Simulation summary

According to GGA-PBEsol, the hafnium phosphide Hf<sub>5</sub>P<sub>4</sub> (space group I4/m) has a volume of 20.4 Å³ per atom.
At the vdW-DF-C09 level, the zirconium platinum selenide ZrPt<sub>2</sub>Se<sub>6</sub> (space group C2/m) (under biaxial strain of -2.4% in the (001) plane) shows a calculated smallest direct gap of 0.602 eV.
At the DFT-LDA level, AlMnPd6 (space group P4/mmm) (remark: doubtful: it includes the strain energy of another functional's geometry) shows a formation energy of -0.36 eV per atom.
At the LMBJ level, montroydite (HgO) (space group Pnma) (-0.8% biaxial strain in the (010) plane) shows an electron effective mass of 1.27 electron masses.
According to BEEF-vdW, Cd<sub>3</sub>Sn<sub>2</sub>Se<sub>3</sub>TeS (space group Cm) (using the Cd<sub>3</sub>Zn<sub>2</sub>Se<sub>3</sub>TeS cell parameters) has a hole mass (harmonic mean over directions) of 0.654 m_e.
At the PET-OMat-S (machine-learned potential) level, FeCo2B (space group Pnma) shows a volume of 9.5 Å³ per atom.
According to rev-vdW-DF2, WMo<sub>2</sub>S<sub>2</sub>Se<sub>4</sub> (space group Cm) (under biaxial strain of -1.2% in the (001) plane) has a calculated smallest direct gap of 1.261 eV.
At the GGA-PBEsol level, Cs2NaP (space group P63/mmc) shows a lowest optical phonon at the zone centre (negative if imaginary) of 23.65 cm⁻¹.
At the r²SCAN level, Sc2Cu9Ga (space group P4/mmm) (on the lattice of Sc2Co9Ga) shows a bulk modulus of 180 GPa.
According to mBEEF, the hafnium vanadium nitride HfV<sub>2</sub>N (space group Cmmm) (using the HfTi<sub>2</sub>N cell parameters) has a calculated band gap of 0.00 eV.
At the HSE level, 6H-ZnS (space group P63mc) (-1.5% uniaxial strain along [11-20]) (remark: doubtful: the cell may not be fully relaxed) shows a volume of 19.8 Å³ per atom. When unstrained ZnS (10-layer polytype, P63mc) is measured, the volume is 19.76 Å³/atom (diffraction).
According to r²SCAN, the magnesium beryllium cadmium telluride MgBeCd<sub>2</sub>Te<sub>4</sub> (space group P3m1) has an electron effective mass of 0.15 electron masses.
At the HSE level, CsPdO<sub>6</sub>Br (space group P312) (under biaxial strain of +1.5% in the (11-20) plane) shows a volume of 16.7 Å³ per atom.
At the HSE06+D3 level, the tin zirconium bromide SnZrBr<sub>6</sub> (space group C2/m) shows a volume of 34.5 Å³ per atom.
At the GFN1-xTB (tight binding) level, In<sub>3</sub>AlNP<sub>3</sub> (space group Amm2) shows a bulk modulus of 56 GPa.
According to GW (G0W0@r2SCAN), GaAlPAs (space group Pmm2) has a calculated band gap of 1.97 eV.